Calculated properties

With SCAN+rVV10, we obtain for tetragonal Ag₄SSe (space group P4mm) a computed band-gap energy of 0.47 eV.

Calculations on cubic Ti₂C with HSE06 yield a computed band-gap energy of 0.00 eV.

Calculations on cubic Y₄Sb₃As (space group Pm-3m) with HSE06 yield a computed band-gap energy of 0.00 eV.

Calculations on trigonal BaSrZn₂Sn₂ (space group P-3m1) with r2SCAN yield a computed band-gap energy of 0.00 eV.

With vdW-DF3-opt2, we obtain for SrCaRu2SiGe (space group P4mm) a computed band-gap energy of 0.00 eV.

Calculations on orthorhombic InGaPAs (space group Pmc2₁) with vdW-DF3-opt1 yield a computed band-gap energy of 0.29 eV.

Calculations on NbAsS (space group Immm) (+3% uniaxial strain along [001]) with LDA yield a computed band-gap energy of 0.00 eV.

With r2SCAN, we obtain for monoclinic MgSbSe₂Br (space group C2/m) a computed band-gap energy of 1.87 eV.

Calculations on orthorhombic CaPtH₄ (space group Immm) with HSE06 yield a computed band-gap energy of 1.84 eV.

Calculations on monoclinic ScAgS₂ (space group C2) with vdW-DF3-opt1 yield a computed band-gap energy of 0.87 eV.

In the lab, unstrained AgAlS2 (I-42d) shows a band gap of 3.13 eV (single crystal, room-temperature gap). With DD-PBE0, we obtain for chalcopyrite AgAlS₂ (space group I-42d) (+2.4% biaxial (001) strain at constant perpendicular cell length) a computed band-gap energy of 3.08 eV.

Calculations on chalcopyrite MgGeAs₂ with HSEsol yield a computed band-gap energy of 1.43 eV.